First-principles data

Within WC, the Sn2Ca2AsP (110) surface (P4mm, no. 99) (11.8 Å film) is found to have a calculated band gap of 0.0 eV. Within HISS, a (001) film of Ca3InGa (about 8 Å thick ({110} on the underlying tetragonal axes)) is found to have a calculated band gap of 0.0 eV. AuPdZr4 (P4/mmm, no. 123) was studied in hybrid DFT (HSE06), where its calculated band gap equals 0.0 eV. Within hybrid DFT (HSE06), the (110) surface of Ca2Hf3O8 (C2/m) (10.9 Å film) is found to have a calculated band gap of 5.2 eV. Al7P4Sb2As (P1) was studied in RS-DDH, where its calculated band gap equals 1.8 eV. Within HSE12s, the CaCsBr3 (100) surface (Cmcm, no. 63) (4.3 Å film) is found to have a calculated band gap of 5.4 eV. Within hybrid DFT (HSE06), NiSe5SF2 (P1, no. 1) is found to have a calculated band gap of 1.9 eV. the AlIn2Sb3 (100) surface (Pmmn, no. 59) (10.0 Å film) was studied in HISS, where its calculated band gap equals 0.0 eV. the Mo2WTa3 (100) surface (Cmmm, no. 65) (11.5 Å film) was studied in hybrid DFT (HSE06), where its calculated band gap equals 0.0 eV. When AlPO4 (phase not stated) is measured, the optical gap is 8.1 eV. low-cristobalite AlPO4 (C2221, no. 20) was studied in LAK, where its calculated band gap equals 6.0 eV. Within hybrid DFT (HSE06), Zn7Mg2Sr3 (C2/m, no. 12) is found to have a calculated band gap of 0.0 eV. Within hybrid DFT (HSE06), Nb5Ta3 (P4/mmm, no. 123) is found to have a calculated band gap of 0.0 eV. SnAl3V12 (Fm-3, no. 202) was studied in HISS, where its calculated band gap equals 0.0 eV. the Ru4GeSi3 (110) surface (P4/mmm, no. 123) (8.3 Å film) was studied in hybrid DFT (HSE06), where its calculated band gap equals 0.0 eV. CoFe5 (P2/m, no. 10) was studied in TM, where its calculated band gap equals 0.0 eV. Cd2SnCaO4 (Pmm2, no. 25) was studied in hybrid DFT (HSE06), where its calculated band gap equals 1.8 eV. Within HISS, a (001)-oriented slab of AgPt5Mg6 (about 14 Å thick ({101} on the underlying tetragonal axes), with Zn for the outermost Mg) is found to have a calculated band gap of 0.0 eV. Within DFT-PBEsol, TaYN2 (Pnma, no. 62) is found to have a calculated band gap of 0.0 eV. The (001) surface of ScIrGa (Pnma) (15.0 Å film) was studied in hybrid DFT (HSE06), where its calculated band gap equals 0.0 eV. The (010) surface of Ga3Al2N2P3 (Cm) (5.3 Å film) was studied in r2SCAN+D4, where its calculated band gap equals 1.1 eV. Ta4Nb2Zr2SiGe3 (I4mm, no. 107) was studied in AM05, where its calculated band gap equals 0.0 eV. the Sn2AgAu (001) surface (P21/m, no. 11) (21.1 Å film) was studied in HSEsol, where its calculated band gap equals 0.0 eV. Within DFT-PBEsol, Li2ZnCdAs2 (P-4m2) is found to have a calculated band gap of 0.2 eV. Within DFT (r2SCAN), Mn5HfO6 (P-6, no. 174) (remark: not the ground state) is found to have a calculated band gap of 0.0 eV. the Cu2Nb (100) surface (I4/mmm, no. 139) (4.1 Å film) was studied in hybrid DFT (HSE06), where its calculated band gap equals 0.0 eV. SnNa2I4 (Cmmm, no. 65) was studied in hybrid DFT (HSE06), where its calculated band gap equals 3.0 eV. Experiment gives ZnBi2O6 (P42/mnm) a band gap of 1.8 eV (approximate, n-type conducting). Within hybrid DFT (HSE06), ZnBi2O6 (P-31m) is found to have a calculated band gap of 1.4 eV. the WNbTa2C4 (110) surface (P4mm, no. 99) (11.1 Å film) was studied in v2-sregTM, where its calculated band gap equals 0.0 eV. In experiments on SnCs2Br4I2 (alloy, Fm-3m), the band gap is 1.63 eV (film, from diffuse reflectance spectra). Within GAM, the SnCs2Br4I2 (100) surface (I4/mmm, no. 139) (11.9 Å film) is found to have a calculated band gap of 1.2 eV. the In2AgAsSe2 (100) surface (I-4m2, no. 119) (8.5 Å film) was studied in hybrid DFT (HSE06), where its calculated band gap equals 0.5 eV. Within MGGAC, the Rb2Se5 (010) surface (C2/m, no. 12) (17.0 Å film) is found to have a calculated band gap of 1.4 eV. Within DFT (r2SCAN), In4Ni4Co4Zr3Hf (P-43m, no. 215) is found to have a calculated band gap of 0.0 eV.